Crystal & Symmetry & Theory & Result & measured \\
\hline
intermetallic Ru3RhGa4 & No. 47 & r2SCAN & unscreened Drude plasma frequency ħω_p 6.00 eV; smallest principal value of unscreened ħω_p 5.27 eV; lowest plasmon excitation energy 19.71 eV; solar absorptance of an opaque sample 40 %; luminous transmittance of a 10 nm thick film 36 %; width of the hyperbolic frequency range 0.00 eV & - \\
intermetallic Mg8Ir2Zn & No. 12 & r2SCAN & unscreened Drude plasma frequency ħω_p 4.34 eV; smallest principal value of unscreened ħω_p 3.51 eV; lowest plasmon excitation energy 13.09 eV; −ε′/ε″ (633 nm) 0.32; solar absorptance of an opaque sample 34 %; luminous transmittance of a 10 nm thick film 20 % & - \\
ScMn2B4 (scandium manganese boride) & No. 71 & r2SCAN & unscreened Drude plasma frequency ħω_p 3.04 eV; smallest principal value of unscreened ħω_p 1.72 eV; lowest plasmon excitation energy 22.07 eV; solar absorptance of an opaque sample 46 %; luminous transmittance of a 10 nm thick film 24 %; width of the hyperbolic frequency range 0.00 eV & - \\
Sc4MgRh5 & P4/mmm & r2SCAN & unscreened Drude plasma frequency ħω_p 4.43 eV; smallest principal value of unscreened ħω_p 4.29 eV; lowest plasmon excitation energy 10.81 eV; −ε′/ε″ (633 nm) 0.59; solar absorptance of an opaque sample 40 %; luminous transmittance of a 10 nm thick film 41 % & - \\
intermetallic Ba2Au3Ga4Al & No. 115 & r2SCAN & unscreened Drude plasma frequency ħω_p 4.49 eV; smallest principal value of unscreened ħω_p 3.28 eV; lowest plasmon excitation energy 11.66 eV; −ε′/ε″ (633 nm) 0.31; solar absorptance of an opaque sample 38 %; luminous transmittance of a 10 nm thick film 28 % & - \\
Ag3Al5 & Cm & r2SCAN & unscreened Drude plasma frequency ħω_p 6.48 eV; smallest principal value of unscreened ħω_p 6.41 eV; lowest plasmon excitation energy 13.66 eV; −ε′/ε″ (633 nm) 1.0; solar absorptance of an opaque sample 19 %; luminous transmittance of a 10 nm thick film 12 % & - \\
intermetallic BaRhInSn & No. 160 & r2SCAN & unscreened Drude plasma frequency ħω_p 4.28 eV; smallest principal value of unscreened ħω_p 3.52 eV; lowest plasmon excitation energy 10.74 eV; −ε′/ε″ (633 nm) 0.26; solar absorptance of an opaque sample 48 %; luminous transmittance of a 10 nm thick film 45 % & - \\
intermetallic SrLaPtAu & No. 38 & r2SCAN & unscreened Drude plasma frequency ħω_p 4.11 eV; smallest principal value of unscreened ħω_p 3.59 eV; lowest plasmon excitation energy 9.66 eV; solar absorptance of an opaque sample 47 %; luminous transmittance of a 10 nm thick film 40 %; width of the hyperbolic frequency range 0.00 eV & - \\
YAlGe (yttrium aluminum germanide) & No. 187 & r2SCAN & unscreened Drude plasma frequency ħω_p 2.31 eV; lowest plasmon excitation energy 15.28 eV; −ε′/ε″ (633 nm) 0.07; solar absorptance of an opaque sample 43 %; luminous transmittance of a 10 nm thick film 22 %; width of the hyperbolic frequency range 0.00 eV & - \\
Ba3Ge2N2 & No. 11 & r²SCAN+rVV10 & unscreened Drude plasma frequency ħω_p 1.97 eV; smallest principal value of unscreened ħω_p 0.41 eV; lowest plasmon excitation energy 10.55 eV; solar absorptance of an opaque sample 69 %; luminous transmittance of a 10 nm thick film 47 %; width of the hyperbolic frequency range 0.60 eV & - \\
La2MgIr3Ge4 (lanthanum magnesium iridium germanide) & No. 115 & r2SCAN & unscreened Drude plasma frequency ħω_p 3.80 eV; smallest principal value of unscreened ħω_p 2.14 eV; lowest plasmon excitation energy 15.63 eV; −ε′/ε″ (633 nm) 0.20; solar absorptance of an opaque sample 44 %; luminous transmittance of a 10 nm thick film 38 % & - \\
MgCrB4 (magnesium chromium boride) & No. 191 & r2SCAN & unscreened Drude plasma frequency ħω_p 3.34 eV; solar absorptance of an opaque sample 51 %; luminous transmittance of a 10 nm thick film 32 %; avg. Im ε_inter for λ from 800 to 2500 nm 18 & - \\
Sr2Pt4AgGe3 (strontium platinum silver germanide) & No. 115 & r2SCAN & unscreened Drude plasma frequency ħω_p 4.55 eV; smallest principal value of unscreened ħω_p 3.74 eV; lowest plasmon excitation energy 12.87 eV; −ε′/ε″ (633 nm) 0.60; solar absorptance of an opaque sample 39 %; luminous transmittance of a 10 nm thick film 40 % & - \\
Ti8Ga4C3N & P-3m1 & r2SCAN & unscreened Drude plasma frequency ħω_p 3.42 eV; smallest principal value of unscreened ħω_p 1.68 eV; lowest plasmon excitation energy 16.22 eV; solar absorptance of an opaque sample 47 %; luminous transmittance of a 10 nm thick film 21 %; width of the hyperbolic frequency range 0.00 eV & - \\
BaPd9Ge2 (barium palladium germanide) & No. 141 & r2SCAN & unscreened Drude plasma frequency ħω_p 2.86 eV; smallest principal value of unscreened ħω_p 2.80 eV; −ε′/ε″ (633 nm) 0.23; solar absorptance of an opaque sample 38 %; luminous transmittance of a 10 nm thick film 22 %; width of the hyperbolic frequency range 0.00 eV & - \\
intermetallic RhCu2Zn3 & No. 65 & r2SCAN & unscreened Drude plasma frequency ħω_p 5.82 eV; smallest principal value of unscreened ħω_p 5.38 eV; lowest plasmon excitation energy 12.67 eV; −ε′/ε″ (633 nm) 0.92; solar absorptance of an opaque sample 30 %; luminous transmittance of a 10 nm thick film 33 % & - \\
intermetallic LaMgCu & No. 189 & r2SCAN & unscreened Drude plasma frequency ħω_p 3.23 eV; smallest principal value of unscreened ħω_p 2.95 eV; lowest plasmon excitation energy 11.07 eV; −ε′/ε″ (633 nm) 0.62; solar absorptance of an opaque sample 35 %; luminous transmittance of a 10 nm thick film 30 % & - \\
LaY2Si6 (lanthanum yttrium silicide) & No. 191 & r2SCAN & unscreened Drude plasma frequency ħω_p 5.97 eV; smallest principal value of unscreened ħω_p 4.67 eV; lowest plasmon excitation energy 15.17 eV; −ε′/ε″ (633 nm) 0.86; solar absorptance of an opaque sample 31 %; luminous transmittance of a 10 nm thick film 24 % & - \\
NbRuB (niobium ruthenium boride) & No. 51 & r2SCAN & unscreened Drude plasma frequency ħω_p 3.29 eV; smallest principal value of unscreened ħω_p 1.97 eV; solar absorptance of an opaque sample 43 %; luminous transmittance of a 10 nm thick film 13 %; avg. Im ε_inter for λ from 800 to 2500 nm 28 & - \\
TiNbCu & P4/nmm & r2SCAN & unscreened Drude plasma frequency ħω_p 5.18 eV; smallest principal value of unscreened ħω_p 3.66 eV; lowest plasmon excitation energy 12.20 eV; −ε′/ε″ (633 nm) 0.20; solar absorptance of an opaque sample 37 %; luminous transmittance of a 10 nm thick film 19 % & - \\
Mg2RuB6 (magnesium ruthenium boride) & No. 55 & r2SCAN & unscreened Drude plasma frequency ħω_p 2.51 eV; smallest principal value of unscreened ħω_p 1.75 eV; lowest plasmon excitation energy 20.93 eV; solar absorptance of an opaque sample 59 %; luminous transmittance of a 10 nm thick film 37 %; width of the hyperbolic frequency range 0.00 eV & - \\
Pd6Ca2BAs & No. 59 & r2SCAN & unscreened Drude plasma frequency ħω_p 3.11 eV; smallest principal value of unscreened ħω_p 2.66 eV; lowest plasmon excitation energy 10.81 eV; −ε′/ε″ (633 nm) 0.21; solar absorptance of an opaque sample 44 %; luminous transmittance of a 10 nm thick film 37 % & - \\
ordered Mg0.5Zn2.5Au2 & No. 12 & r2SCAN & unscreened Drude plasma frequency ħω_p 7.61 eV; smallest principal value of unscreened ħω_p 7.20 eV; lowest plasmon excitation energy 11.71 eV; −ε′/ε″ (633 nm) 1.1; solar absorptance of an opaque sample 19 %; luminous transmittance of a 10 nm thick film 19 % & - \\
intermetallic Y4ScAg5 & No. 123 & r2SCAN & unscreened Drude plasma frequency ħω_p 4.69 eV; smallest principal value of unscreened ħω_p 4.04 eV; lowest plasmon excitation energy 11.33 eV; −ε′/ε″ (633 nm) 0.56; solar absorptance of an opaque sample 39 %; luminous transmittance of a 10 nm thick film 52 % & - \\
Sr2Rh2ZnGa & Ibam & r2SCAN & unscreened Drude plasma frequency ħω_p 3.62 eV; smallest principal value of unscreened ħω_p 1.96 eV; lowest plasmon excitation energy 5.64 eV; −ε′/ε″ (633 nm) 0.42; solar absorptance of an opaque sample 38 %; luminous transmittance of a 10 nm thick film 28 % & - \\
FeCo2GaN (iron cobalt gallium nitride) & No. 123 & r2SCAN & unscreened Drude plasma frequency ħω_p 2.72 eV; lowest plasmon excitation energy 16.26 eV; solar absorptance of an opaque sample 49 %; luminous transmittance of a 10 nm thick film 26 %; width of the hyperbolic frequency range 0.00 eV; avg. Im ε_inter for λ from 800 to 2500 nm 29 & - \\
intermetallic Nd2Zn5Sn & No. 63 & r2SCAN & unscreened Drude plasma frequency ħω_p 2.98 eV; smallest principal value of unscreened ħω_p 1.97 eV; lowest plasmon excitation energy 13.25 eV; −ε′/ε″ (633 nm) 0.08; solar absorptance of an opaque sample 44 %; luminous transmittance of a 10 nm thick film 26 % & - \\
1T-platinum ditelluride & - & r²SCAN+rVV10 & unscreened Drude plasma frequency ħω_p 4.12 eV; smallest principal value of unscreened ħω_p 4.00 eV; lowest plasmon excitation energy 19.28 eV; −ε′/ε″ (633 nm) 0.07; solar absorptance of an opaque sample 38 %; luminous transmittance of a 10 nm thick film 16 % & plasma energy = 3.43 eV (in the basal plane, 10 K, Drude-Lorentz fit to infrared conductivity) \\
intermetallic MnNiPd2 & No. 123 & r2SCAN & unscreened Drude plasma frequency ħω_p 6.14 eV; solar absorptance of an opaque sample 37 %; luminous transmittance of a 10 nm thick film 19 %; width of the hyperbolic frequency range 0.00 eV; avg. Im ε_inter for λ from 800 to 2500 nm 27 & - \\
intermetallic La2RuAl & No. 185 & r2SCAN & unscreened Drude plasma frequency ħω_p 1.84 eV; smallest principal value of unscreened ħω_p 1.74 eV; lowest plasmon excitation energy 12.80 eV; solar absorptance of an opaque sample 44 %; luminous transmittance of a 10 nm thick film 20 %; width of the hyperbolic frequency range 0.00 eV & - \\
intermetallic Sc2MgZn2 & No. 127 & r2SCAN & unscreened Drude plasma frequency ħω_p 3.53 eV; smallest principal value of unscreened ħω_p 2.68 eV; lowest plasmon excitation energy 3.38 eV; width of the transparency window above the plasmon 0.00 eV; −ε′/ε″ (633 nm) 0.23; solar absorptance of an opaque sample 37 % & - \\
Ti6Ga2C (titanium gallium carbide) & No. 225 & r2SCAN & unscreened Drude plasma frequency ħω_p 2.28 eV; lowest plasmon excitation energy 16.42 eV; solar absorptance of an opaque sample 47 %; luminous transmittance of a 10 nm thick film 23 %; avg. Im ε_inter for λ from 800 to 2500 nm 32 & - \\